Simulation summary

NiPdIn2 in Pmm2, no. 25, -0.5% biaxial strain parallel to (001) by r2SCAN+rVV10 -> volume per atom 16.0 A^3/atom
LaNiAs2 in P4/nmm, +1% biaxial strain in the (001) plane by DFT-HSE06 -> calculated electronic band gap 0.00 eV
SmSeF in P4/nmm, no. 129, lattice fixed to that of SmSF by DFT-PBEsol -> magnetic moment per atom 1.69 μB/atom
GaAl4BAs6 in P3m1, no. 156 by DFT-PBEsol -> volume per atom 21.4 A^3/atom
Ca2CdO2I2 in C2/m, no. 12 by PBEsol+D3(BJ) -> heat of formation -2.13 eV per atom
Cs2FeBrF6 in I4/mmm, no. 139, [110] axis strained uniaxially by +1.2% by DFT-r2SCAN -> lattice constant a 7.065 Å, unit-cell parameter c 8.055 Å, ρ_calc 4.259 g/cm³, average nearest-neighbor distance 2.192 Å, shortest center-to-vertex distance in the Cs coordination polyhedron 3.254 Å, longest Cs bond length in the first coordination shell 3.533 Å
HfZrMg4 in Immm by DFT-r2SCAN -> near-Fermi-level density of states (DOS, window half-width ≈ 0.2 eV) 0.958 states/eV per atom
NiIr2Cu21 in P2/m by r2SCAN+rVV10 (remark: doubtful: it includes the strain energy of another functional's geometry) -> heat of formation 0.05 eV per atom
LiF5 in I4_1/amd, no. 141 by r2SCAN+D3(BJ) (remark: doubtful) -> hole effective mass (harmonic mean over directions) 0.746 mₑ
C8H6S2 in P2_1/c, no. 14 by HSE06+D3(BJ) -> calculated minimum direct band gap 3.531 eV, modulus of rigidity (Hill average) 2.74 GPa, polycrystalline Young's modulus (Hill) 7.52 GPa, ν (Hill average) 0.374
Bi3Se4 in R-3m, no. 166, [0001] axis strained uniaxially by +1% by r2SCAN+D3(BJ) -> near-Fermi-level density of states (DOS, window half-width ≈ 0.2 eV) 0.382 states/eV per atom, strain energy Es 0.157 meV per atom, applied uniaxial stress (σ > 0 for tension) 0.229 GPa
Cu3VO4 in I-42m, no. 121 by DFT-PBEsol -> heat of formation -1.17 eV per atom
Sn3Se4 in P2_1/c, no. 14 by r2SCAN+rVV10 -> near-Fermi-level density of states (DOS, window half-width ≈ 0.4 eV) 0.276 states/eV per atom
CsB3S5 in P1, no. 1 by DFT-r2SCAN -> hole effective mass (harmonic mean over directions) 2.117 mₑ
V2MoO8 in Cmm2, no. 35, +2% biaxial strain parallel to (010) by DFT-PBEsol -> electron band mass 0.85 mₑ
Hg4Se3S in Cm, no. 8 by rev-vdW-DF2 -> median ħω of optical transitions 3.452 eV, energy relative to the ordered Pm structure 0.312 meV per atom, hole effective mass (harmonic mean over directions) 0.622 mₑ
A15 V3Al by BEEF-vdW (remark: doubtful: the cell's symmetry or starting geometry may have kept it from a lower structure) -> near-Fermi-level density of states (DOS, window half-width ≈ 0.2 eV) 1.995 states/eV per atom
Ta2MoWS8 in Pmm2, no. 25 by PET-OMAD-S (machine-learned potential) (remark: doubtful: it includes the strain energy of another functional's geometry) -> heat of formation -1.04 eV per atom
TaNi6Ge in P4/mmm by r2SCAN-L -> near-Fermi-level density of states (DOS, window half-width ≈ 0.2 eV) 0.539 states/eV per atom
WSeTe in P6_3mc, no. 186 by DFT-r2SCAN (remark: doubtful: it includes the strain energy of another functional's geometry) -> heat of formation -0.30 eV per atom
Cd4Se2STe in I-42m by PET-OMat-S (machine-learned potential) -> volume per atom 30.4 A^3/atom
PbO2 in Pnma, no. 62, under uniaxial strain of +3% in the [010] direction, other dimensions fixed by DFT-r2SCAN (remark: doubtful: the average over energy may be far from the value at the Fermi level itself, and can even change the other way) -> near-Fermi-level density of states (DOS, window half-width ≈ 0.4 eV) 0.546 states/eV per atom
SrIr2B2 in Fddd, no. 70 by DFT-PBEsol -> volume per atom 15.1 A^3/atom [experiment: volume 15.19 Å³/atom (diffraction)]
TiMo in C2/m, no. 12 by DFT-HSE06 -> heat of formation -0.08 eV per atom
Sr2BiSbO4BrCl in Pm, at 4 GPa by DFT-r2SCAN -> hole effective mass (harmonic mean over directions) 1.321 mₑ
C2H8ClN5O in P-1, no. 2 by rVV10 (remark: doubtful) -> electron band mass 4.28 mₑ
AuScSe2 in P3m1, no. 156 by PET-OMAD-S+D3(BJ) (machine-learned potential) (remark: doubtful: the cell is unstable against strain in DFT) -> C11 69.15 GPa, C12 98.65 GPa, C13 77.12 GPa, C33 105.6 GPa, C44 -21.21 GPa
Hf2TiS5Se in P3m1, no. 156 by HSE06+D3(BJ) (remark: doubtful) -> calculated minimum direct band gap 0.784 eV, median ħω of optical transitions 4.082 eV
Hf2BiAs in R-3m, no. 166 by r2SCAN+rVV10 -> near-Fermi-level density of states (DOS, window half-width ≈ 0.2 eV) 0.393 states/eV per atom, Fermi velocity averaged over the Fermi surface 4.363 10⁵ m/s
InGeP in Cm, no. 8 by DFT-r2SCAN -> volume per atom 21.1 A^3/atom
PbZn4S3Se2 in I4mm, no. 107 by PET-OMAD-S (machine-learned potential) (remark: without LO-TO splitting) -> highest-frequency Γ mode without LO–TO splitting 301 cm⁻¹
C6H4BCl3N2S in C2/m, no. 12 by PBEsol+D3(BJ) (remark: doubtful: it includes the strain energy of another functional's geometry) -> heat of formation -0.27 eV per atom